Calculated properties

| crystal | symmetry | case | method | remark | result | experiment |
|---|---|---|---|---|---|---|
| GePbSn2 | Pmm2 | [010], [001] shear strain component = +3.6% | PBE+D3(BJ) | - | electronic density of states near the Fermi level (within about 0.2 eV) 0.139 states/eV per atom | - |
| Nb2Ru4CuAl3 | Amm2 | -1.6% biaxial strain in the (010) plane | r2SCAN | - | electronic density of states near the Fermi level (within about 0.2 eV) 0.514 states/eV per atom; strain energy 8.580 meV atom⁻¹; average in-plane stress (tensile positive) -6.075 GPa | - |
| NbO4Ta | Cmmm | at 2.5 GPa | r2SCAN | - | electronic density of states near the Fermi level (within about 0.2 eV) 0.447 states/eV per atom | - |
| MgPtO2 | R-3m | on the lattice of MgNiO2 | PBE | - | electronic density of states near the Fermi level (within about 0.2 eV) 0.973 states/eV per atom; mean Fermi speed 2.021 10⁵ m/s | - |
| NaLaTiTaO6 | F-43m | - | PBEsol | doubtful | electronic density of states near the Fermi level (within about 0.2 eV) 0.215 states/eV per atom | - |
| LaNi2Si2 | I4/mmm | with the lattice vectors of LaNi2Ge2 | PBE | - | electronic density of states near the Fermi level (within about 0.2 eV) 0.785 states/eV per atom | - |
| PtSe4W | P3m1 | - | r2SCAN | - | electronic density of states near the Fermi level (within about 0.2 eV) 0.178 states/eV per atom | - |
| HfN4Nb2Ta | R-3m | - | PBEsol | - | electronic density of states near the Fermi level (within about 0.2 eV) 0.374 states/eV per atom | - |
| fcc iridium | - | - | r2SCAN | - | electronic density of states near the Fermi level (within about 0.2 eV) 0.893 states/eV per atom; mean Fermi speed 8.037 10⁵ m/s; m.p. 2332 K | melting point = 2719 K (fcc) |
| iridium oxide | P4_2/mnm | - | LDA | - | electronic density of states near the Fermi level (within about 0.2 eV) 0.501 states/eV per atom | - |
| BaO6Ti3 | P4/mmm | - | PBEsol | - | electronic density of states near the Fermi level (within about 0.2 eV) 0.412 states/eV per atom; degree of spin polarisation around EF 62.10 % | - |
| CoFe2Pt | P2/m | with the lattice vectors of Fe2CoNi | PBEsol | - | electronic density of states near the Fermi level (within about 0.2 eV) 1.046 states/eV per atom; mean Fermi speed 2.751 10⁵ m/s; degree of spin polarisation around EF -40.75 %; maximum spin magnetic moment on a single atom 2.494 μ_B | - |
| As2BaNi2 | I4/mmm | at 20 GPa | r2SCAN | - | electronic density of states near the Fermi level (within about 0.2 eV) 0.515 states/eV per atom | - |
| ReTe2 | P-3m1 | - | rev-vdW-DF2 | - | electronic density of states near the Fermi level (within about 0.2 eV) 0.668 states/eV per atom; mean Fermi speed 3.303 10⁵ m/s; degree of spin polarisation around EF 60.19 %; maximum spin magnetic moment on a single atom 1.008 μ_B; energy relative to the 2H phase 105.0 meV atom⁻¹ | - |
| MoN2Zr | R-3m | +1.5% (0001) biaxial strain | PBEsol | - | electronic density of states near the Fermi level (within about 0.2 eV) 0.574 states/eV per atom; strain energy 6.080 meV atom⁻¹; average in-plane stress (tensile positive) 5.874 GPa | - |
| Ag4MgSn | F-43m | with the lattice vectors of MgCu4Sn | LDA | doubtful | electronic density of states near the Fermi level (within about 0.2 eV) 0.124 states/eV per atom | - |
| tantalum carbide | P6_3/mmc | - | RPBE | - | electronic density of states near the Fermi level (within about 0.2 eV) 0.423 states/eV per atom; mean Fermi speed 6.248 10⁵ m/s | - |
| GePtRuSi | Pm | with the lattice vectors of PtNiGeSi | AM05 | - | electronic density of states near the Fermi level (within about 0.2 eV) 0.560 states/eV per atom | - |
| Ba2LiO6Os | Fm-3m | (111)-plane biaxial strain: +1.5%, cell clamped out of plane | PBEsol | - | electronic density of states near the Fermi level (within about 0.2 eV) 0.513 states/eV per atom | - |
| GeNiPdSi | P4mm | - | WC | - | electronic density of states near the Fermi level (within about 0.2 eV) 0.290 states/eV per atom; mean Fermi speed 6.557 10⁵ m/s | - |
| CoFeSi4 | R-3m | -1.2% uniaxial deformation along [1-100] | SCAN | - | electronic density of states near the Fermi level (within about 0.2 eV) 0.562 states/eV per atom | - |
| HfN2Zr | P4/mmm | - | AM05 | - | electronic density of states near the Fermi level (within about 0.2 eV) 0.298 states/eV per atom; mean Fermi speed 10.48 10⁵ m/s | - |
| AlSn2 | I4/mmm | - | PBE | - | electronic density of states near the Fermi level (within about 0.2 eV) 0.582 states/eV per atom | - |
| CNb2Ti | R-3m | - | r2SCAN | - | electronic density of states near the Fermi level (within about 0.2 eV) 0.881 states/eV per atom; mean Fermi speed 3.365 10⁵ m/s | - |
| TiTaRu2 | P4/mmm | - | PBE | - | electronic density of states near the Fermi level (within about 0.2 eV) 0.769 states/eV per atom; mean Fermi speed 3.465 10⁵ m/s | - |
| gray antimony (Sb) | - | +2% (0001) biaxial strain | LDA | doubtful | electronic density of states near the Fermi level (within about 0.2 eV) 0.062 states/eV per atom | - |
| trizinc diantimonide | Pn-3m | - | LDA | doubtful | electronic density of states near the Fermi level (within about 0.2 eV) 0.298 states/eV per atom | - |
| CoNi | R-3m | - | LDA | - | electronic density of states near the Fermi level (within about 0.2 eV) 1.078 states/eV per atom; mean Fermi speed 3.471 10⁵ m/s; degree of spin polarisation around EF -71.19 %; maximum spin magnetic moment on a single atom 1.669 μ_B | CoNi (alloy, Fm-3m): ordered moment = 1.8 μB (for Co, neutron diffuse scattering) |
| AlBP2 | Pmma | - | LDA | doubtful | electronic density of states near the Fermi level (within about 0.2 eV) 0.046 states/eV per atom | - |
| BiFeMoP | Pm | with the lattice vectors of FeMoPSb | vdW-DF-C09 | - | electronic density of states near the Fermi level (within about 0.2 eV) 0.712 states/eV per atom; degree of spin polarisation around EF -17.60 %; maximum spin magnetic moment on a single atom 0.359 μ_B | - |
| ZrNiSi2 | Pmn21 | - | PBEsol | - | electronic density of states near the Fermi level (within about 0.2 eV) 0.304 states/eV per atom | - |
| Re2SSe2Te | P3m1 | - | rVV10 | - | electronic density of states near the Fermi level (within about 0.2 eV) 0.796 states/eV per atom; degree of spin polarisation around EF 16.65 %; maximum spin magnetic moment on a single atom 0.365 μ_B | - |